| Crystal | Symmetry | System | Method | Remark | Result | expt. |
|---|---|---|---|---|---|---|
| MoO12W3 | P4 | (001) plane strained biaxially by -0.75% | HSE06@PBE | - | computed band gap 2.27 eV | - |
| LaO2STi | P4/mmm | - | LAK | - | density of states within about 0.2 eV of the Fermi level 0.372 states/eV per atom | - |
| ClMn2P | P3m1 | - | r²SCAN | - | density of states at the Fermi level 0.202 states/eV per atom; mean Fermi velocity 1.655 10⁵ m/s; largest spin moment on one atom 4.020 μB | - |
| Mg2O5Zn3 | Imm2 | -3% uniaxial deformation along [100] | MACE-MPA-0 (machine-learned potential) | - | energy relative to the unstrained cell 4.586 meV/atom; uniaxial stress, positive in tension -4.028 GPa | - |
| BrI2PbRb | Pmmm | P = 1.5 GPa, initial space group P21/m | GGA-PBEsol | - | enthalpy relative to the Pmmm structure -0.120 meV/atom | - |
| GeLi2O3 | Cmc21 | - | r²SCAN | - | electron effective mass 0.53 electron masses | - |
| cristobalite-type AsBO4 | - | (110) plane strained biaxially by +1.5% | GGA-PBEsol | - | volume 11.8 Å³ per atom | unstrained AsBO4 (I-4): volume = 11.26 Å³/atom (diffraction) |
| GeO8SiZr2 | I-4 | -1.2% uniaxial deformation along [110] | GGA-PBE | - | lattice constant c 10.70 Å; density 5.482 g/cm³; mean distance to the nearest neighbour 1.795 Å; shortest distance from O to its first shell of neighbours 1.669 Å; longest distance from O to its first shell of neighbours 1.785 Å; mean transverse strain 0.391 % | - |
| polar orthorhombic O2Zr | - | (100) plane strained biaxially by +1% | GGA-PBEsol | - | hole mass (harmonic mean over directions) 1.856 m_e; energy relative to the unstrained cell 2.652 meV/atom; mean in-plane stress, positive in tension 4.096 GPa | - |
| 2H-MoTe2 | - | +4.5% (0001) biaxial strain, out-of-plane dimension fixed | LDA | without LO-TO splitting | highest zone-center phonon 280 cm⁻¹ | unstrained MoTe2 (P63/mmc): highest zone-centre phonon = 290 cm⁻¹ (micro-Raman) |
| CSeSnZn | I212121 | -1.5% uniaxial deformation along [010] | GGA-PBE | - | longest distance from C to its first shell of neighbours 2.180 Å; mean transverse strain 0.564 % | - |
| GeI3Tl | R3m | - | GGA-PBEsol | - | volume 39.6 Å³ per atom | - |